Simulation summary

Formula	Symmetry	Case	Functional	Remark	Result	measured
monoclinic Cu2GeS3	Cc	-	r²SCANh	-	formation energy -0.45 eV per atom	formation enthalpy -214 kJ/mol (by electromotive force measurements)
rhodochrosite (MnCO3)	R-3c	-	B3LYP	in its own antiferromagnetic order	net magnetic moment 0.00 μB per atom	-
WCaSr₂O₆	P2₁/c, monoclinic	-	LAK	-	formation energy -3.08 eV per atom	-
alpha-beryllium oxide	-	-	r²SCANh	-	isotropic shear modulus 170 GPa; isotropic Young's modulus 409 GPa; isotropic Poisson's ratio 0.204; elastic constant C11 471 GPa; elastic constant C12 129 GPa; elastic constant C13 90.3 GPa	shear modulus 167 GPa (wurtzite), Young's modulus 350 GPa (wurtzite, ceramic), Poisson's ratio 0.26 (ceramic, 99.5% BeO), C11 470 GPa (bromellite, 298 K), C12 126.5 GPa (wurtzite, 298 K, ultrasonic), C13 88.48 GPa (single crystal)
Pb₄V₂O₂₁Se₆	Fdd2, orthorhombic	-	SCAN	-	lattice constant a 12.286 Å; lattice constant b 24.887 Å; lattice constant c 13.031 Å	a = 12.215, b = 25.029, c = 13.015 Å (296 K, diffraction, on the paper's own axes)
SnGeS3	P21/c	-	AM05	-	lattice constant a 7.962 Å; lattice constant b 10.470 Å; lattice constant c 6.822 Å; cell angle β 104.90 degrees	b = 10.22, c = 6.873 Å (on the paper's own axes)
AgTlTe₂	I-4m2, tetragonal	-	SCAN	-	lattice constant a 3.505 Å; lattice constant c 18.820 Å	a = 3.92, c = 15.22 Å (298 K)
C54 TiSi2	Fddd	-	vdW-DF-cx	-	lattice constant a 4.782 Å; lattice constant b 8.212 Å; lattice constant c 8.530 Å	a = 4.8, b = 8.268, c = 8.552 Å (diffraction, on the paper's own axes)
rocksalt cobalt(II) oxide	Fm-3m, cubic	-	PBE0	-	calculated least direct gap 5.00 eV	-
rock-salt EuS	Fm-3m	-	vdW-DF-cx	-	TO phonon at Γ 221 cm⁻¹	zone-centre TO phonon 178 cm⁻¹ (300 K)
rocksalt ytterbium monosulfide	-	-	PBE0	-	electronic permittivity 6.03	-
NbTbBa₂O₆	I4/m, tetragonal	-	DFT (LDA)	-	lattice constant a 5.871 Å; lattice constant c 8.423 Å	a = 5.984, c = 8.482 Å (diffraction)
double perovskite Ba2MgWO6	Fm-3m	-	B3LYP	-	lattice constant a 8.184 Å	a = 8.101 Å (single crystal, 100 K, single-crystal X-ray diffraction)
chalcopyrite copper aluminum disulfide	I-42d, tetragonal	-	DFT-r2SCAN	-	formation energy -0.97 eV per atom	-
diaspore (aluminum oxyhydroxide)	-	-	PBE+D3	-	lattice constant a 9.451 Å; lattice constant b 2.854 Å; lattice constant c 4.389 Å	a = 9.421, b = 2.845, c = 4.401 Å (diffraction, on the paper's own axes)
TeI4	I41/amd	on the r2SCAN+rVV10 structure	DFT-HSE06	-	calculated least direct gap 2.27 eV	-
hexagonal sodium antimonide	-	structure from r2SCAN with the rVV10 vdW correction	G₀W₀@r²SCAN	-	calculated band gap 1.49 eV	band gap 1.1 eV (α)
Sr(N3)2	Fddd	-	r²SCAN+rVV10	-	static dielectric constant 6.0	static permittivity 8.3
osmium digermanide	C2/m, monoclinic	-	PBE+D3	-	volume 15.6 Å³ per atom	-
2H-SnS2	P-3m1	-	optB88-vdW	-	elastic constant C33 28.5 GPa; elastic constant C44 9.5 GPa; elastic constant C66 43.2 GPa	C33 39 GPa (2H (also labelled 1T), trigonal berndtite, single crystal, 295 K, rho*v_L^2 from time-domain Brillouin scattering velocity)
Pd2MnSn	Fm-3m	-	SCAN	-	formation energy -0.52 eV per atom	-
trigonal magnesium bismuthide	-	-	r²SCAN0	-	calculated band gap 1.07 eV	Mg3Bi2 (amorphous): optical gap 0.15 eV (film, possibly lowered by composition fluctuations, optical measurements)
Ni2Si	Pnma	-	r²SCANh	-	formation energy -0.55 eV per atom	formation enthalpy -132 kJ/mol, or -0.455 eV/atom (anti-PbCl2 type, low-temperature form, 298 K)
Mn₂BaSb₂	I4/mmm, tetragonal	-	BLYP	-	lattice constant a 4.464 Å; lattice constant c 14.631 Å	a = 4.397, c = 14.33 Å (tetragonal ThCr2Si2-type, single crystal, 300 K, single-crystal XRD)
carbon	Fd-3m, cubic	-	BLYP	-	static dielectric constant 5.8	static permittivity 5.5 (diamond, undoped)
long-period superstructure ε-SnCu₃	-	-	HSE06+D3	-	lattice constant a 5.279 Å; lattice constant b 47.553 Å; lattice constant c 4.279 Å	a = 5.521, b = 47.781, c = 4.334 Å (293 K, diffraction, on the paper's own axes)
tetragonal BiOBr	P4/nmm	-	revTPSS	it relaxed far from the starting structure; without LO-TO splitting	highest zone-center phonon frequency 486 cm⁻¹	-
SnGaKSe₄	I222, orthorhombic	-	HSE06+D3	-	calculated band gap 2.58 eV	SnGaKSe4 (β, monoclinic): band gap 1.73 eV (composition K0.996Ga1.038Sn0.963Se4)
wolframite-type magnesium tungstate	-	-	r²SCAN+rVV10	-	calculated least direct gap 3.88 eV	band gap 4.06 eV (wolframite, direct, optical absorption)
Co₃Lu	R-3m, rhombohedral	-	r²SCAN+D3	-	formation energy -0.17 eV per atom	-
C15 Mo₂Zr	-	-	DFT-r2SCAN	-	formation energy -0.14 eV per atom	formation enthalpy -17.4 kJ/mol (powder, high-temperature direct synthesis calorimetry)
KLuW2O8	C2/c	-	r²SCAN+D4	the highest polar mode's	TO phonon at Γ 930 cm⁻¹	-